Calculated properties

According to HSE06+D3, tetragonal Cd4TeSe2S (I-42m) has an E_f of -0.6 eV atom⁻¹.

At the DFT (r2SCAN) level, tetragonal manganese zinc silicide Mn5Zn2Si (I4/mmm) shows a mean atomic volume of 13 Å^3/atom.

According to r2SCAN+rVV10, tetragonal barium zinc antimonide BaZnSb2 (P4/nmm) has a total magnetic moment per atom of 0.0 μ_B/atom.

At the DFT (r2SCAN) level, MgCdS2 (P-4m2) shows a calculated smallest direct gap of 2.63 eV.

At the DFT (r2SCAN) level, orthorhombic intermetallic CeNi2Cu2Al (Cmmm) shows a G of 49 GPa and a modulus of elasticity of 130 GPa.

According to r2SCAN+rVV10, Tl2GeO3 (Cmc21) has a theoretical density of 8.24 g/cc, a decomposition energy (negative if stable) of 5 meV atom⁻¹ and an energy of cohesion of 4.23 eV atom⁻¹.

According to r2SCAN+rVV10, trigonal SnGe2As3 (P-3m1) has a G of 51 GPa and a modulus of elasticity of 127 GPa.

At the DFT (r2SCAN) level, a monoclinic strontium orthosilicate(0 0 1) slab (remark: about 1.2 eV more on a face of like energy) shows an electron affinity χ from a semilocal functional of -0.94 eV and an ionisation potential from a semi-local functional of 4.43 eV.

According to RPA, on RPBE's structures, a tetragonal intermetallic Ni6CuAl(1 1 2) slab (P4/mmm) (sites: 1) has a ΔE_H* (RPA) of -0.59 eV.

At the DFT (r2SCAN) level, monoclinic intermetallic Ca5Au2 (C2/c) shows a mean atomic volume of 32 Å^3/atom. When it is measured, the volume is 31.50 Å³/atom (diffraction).

At the derived from HSE06, and from the study of self-trapping (r2SCAN, with the carrier's self-interaction removed), with any spin-orbit correction level, Ba2NF (R-3m) shows a calculated band gap (including any spin-orbit correction) minus the self-trapped hole level depth of 0.98 eV.

At the r2SCAN+rVV10 level, hexagonal intermetallic Sr7Au3 (P63mc) shows a total magnetic moment per atom of 0.0 μ_B/atom.

At the DFT (r2SCAN) level, a cubic lanthanum selenide La3Se4(2 1 1) slab (I-43d) shows a surface energy γ of 0.6 J/m^2.

According to hybrid DFT (HSE06), SrLa2Sc2O7 (I4/mmm) has a calculated smallest direct gap of 5.10 eV, a theoretical density of 5.55 g/cc and a decomposition energy (negative if stable) of 44 meV atom⁻¹.

At the r2SCAN+rVV10 level, Sr4Hf3TiO12 (Im-3m) shows an E_f of -3.6 eV atom⁻¹.

At the HSE06+D3 level, Bi2Sn2S5 (P-3m1) shows a total magnetic moment per atom of 0.0 μ_B/atom.